DFT results

| compound | space group | experimental value | theory | average volume per atom [A^3/atom] |
|---|---|---|---|---|
| BaH2SeSr | #63 | - | r2SCAN | 23.8 |
| GeLa4Sb | #11 | - | r2SCAN | 33.1 |
| strontium ruthenium tantalum oxide Sr2RuTaO6 | #225 | - | r2SCAN | 12.6 |
| lead gallium chloride Pb5Ga2Cl12 | #12 | - | r2SCAN+rVV10 | 27.9 |
| Ce2RhIr intermetallic | #11 | - | r2SCAN | 21.7 |
| barium lutetium molybdenum oxide Ba3Lu2MoO9 | #164 | - | r2SCAN | 14.9 |
| cesium osmium niobium oxide CsOsNbO6 | #74 | - | r2SCAN | 15.4 |
| zirconium silver oxide Zr3AgO | #63 | - | r2SCAN | 17.6 |
| NaCaCoF6 | C2 | - | r2SCAN+U | 13.6 |
| titanium vanadium arsenide TiVAs2 | #164 | - | r2SCAN | 17.3 |
| cesium iron vanadium selenide CsFeVSe3 | #11 | - | r2SCAN | 26.3 |
| copper tungsten molybdenum oxide Cu4W3MoO16 | #1 | - | r2SCAN+U | 11.2 |
| lanthanum manganese iridium phosphide La2MnIr3P4 | #115 | - | r2SCAN | 17.3 |
| HfNb4Sb4 | I4/m | - | r2SCAN | 21.9 |
| Tl4RhSbCl12 | P4/mmm | - | r2SCAN+rVV10 | 25.9 |
| Hf3Co8Pd | R3m | - | r2SCAN | 13.3 |
| ScMg2Au intermetallic | #63 | - | r2SCAN | 20.9 |
| C12H32Br2NiO4S6 | #2 | - | r2SCAN+rVV10 | 9.7 |
| SrLaCu4 intermetallic | #47 | - | r2SCAN | 21.3 |
| Ta2V3Al | R-3m | - | r2SCAN | 15.1 |
| RuPtAl2 | P4/mmm | - | r2SCAN | 13.6 |
| thallium cadmium zinc chloride TlCdZnCl5 | #15 | - | r2SCAN+rVV10 | 26.8 |
| Sr4IrSn intermetallic | #15 | - | r2SCAN | 35.5 |
| Cu2FeO24P6V3 | #1 | - | r2SCAN+U | 11.9 |
| Na3Mn2PaTe6 | C2/m | - | r2SCAN+rVV10 | 28.9 |
| yttrium scandium selenide YSc2Se4 | #63 | - | r2SCAN | 23.3 |
| F4Mg10O14Si3 | #58 | volume = 9.83 Å³/atom (diffraction) | r2SCAN | 9.8 |
| vanadium ruthenium germanide V6RuGe | #200 | - | r2SCAN | 13.3 |
| Y2Co15Cu2 intermetallic | #166 | - | r2SCAN | 12.8 |
| YCuP2 | Fmm2 | YCuP2 (Cmme): volume = 17.13 Å³/atom (diffraction) | r2SCAN | 17.0 |
| iron cobalt phosphide FeCoP | #129 | - | r2SCAN | 11.2 |
| indium niobium sulfide In2Nb3S6 | #155 | - | r2SCAN+rVV10 | 21.5 |